First-principles data

With r²SCAN, we obtain for Mn4NbTi5 (P4/mmm, no. 123) a maximum sphere-projected spin moment of 2.20 μB.

Calculations on NiBiSbO6 (P42nm, no. 102) with r²SCAN+U yield a maximum sphere-projected spin moment of 1.71 μB and an energy by which the best altermagnetic configuration is favored over the best non-altermagnetic one of -9.7 meV per magnetic atom.

With r²SCAN+rVV10, we obtain for NpTe3 (Cmcm, no. 63) a maximum sphere-projected spin moment of 3.81 μB.

Calculations on PtV2Te6 (C2/m) with r²SCAN+rVV10 yield a maximum sphere-projected spin moment of 1.79 μB.

With r²SCAN+rVV10, we obtain for Cs3NaNp2Te6 (C2/m) a maximum sphere-projected spin moment of 3.29 μB.

Calculations on MnPt9Ge2 (P4/mmm) with r²SCAN yield a maximum sphere-projected spin moment of 4.20 μB.

With r²SCAN, we obtain for Cr2VC2 (Cmcm, no. 63) a maximum sphere-projected spin moment of 1.83 μB and an energy by which the best altermagnetic configuration is favored over the best non-altermagnetic one of -140 meV per magnetic atom.

With r²SCAN, we obtain for Al2Au4Mn (I4/mmm, no. 139) a maximum sphere-projected spin moment of 4.06 μB.

Calculations on Fe4NaSb12 skutterudite with r²SCAN yield a maximum sphere-projected spin moment of 1.64 μB and an energy by which the best altermagnetic configuration is favored over the best non-altermagnetic one of -32 meV per magnetic atom. When it is measured, the ordered moment is 0.25 μB (for Fe).

Calculations on VCrCa2O6 (P21/c, no. 14) with r²SCAN+U yield a maximum sphere-projected spin moment of 2.28 μB, a splitting between spin-up and spin-down bands averaged over the top 1 eV of filled states of 0.016 eV, a mean spin splitting ⟨ΔE_s⟩ of the empty bands (lowest 1 eV) of 0.013 eV and an energy by which the best altermagnetic configuration is favored over the best non-altermagnetic one of 2.1 meV per magnetic atom.

Calculations on Cu2Ca3O4F2 (I4/mmm, no. 139) with r²SCAN+U yield a maximum sphere-projected spin moment of 0.57 μB.

With r²SCAN, we obtain for WMn2Ge (Pmmm, no. 47) a maximum sphere-projected spin moment of 2.96 μB.

Calculations on V2YCaO6 (Pc, no. 7) with r²SCAN+U yield a maximum sphere-projected spin moment of 1.40 μB, a splitting between spin-up and spin-down bands averaged over the top 1 eV of filled states of 0.047 eV, a mean spin splitting ⟨ΔE_s⟩ of the empty bands (lowest 1 eV) of 0.030 eV and an energy by which the best altermagnetic configuration is favored over the best non-altermagnetic one of 7.3 meV per magnetic atom.

Calculations on Co5Ga2As (Pbam) with r²SCAN yield a maximum sphere-projected spin moment of 1.42 μB and an energy by which the best altermagnetic configuration is favored over the best non-altermagnetic one of -106 meV per magnetic atom.

With r²SCAN+U+rVV10, we obtain for TlAgFe2Cl8 (R-3) a maximum sphere-projected spin moment of 3.87 μB.

Calculations on MoVEu2O6 (P-1, no. 2) with r²SCAN+U yield a maximum sphere-projected spin moment of 6.39 μB.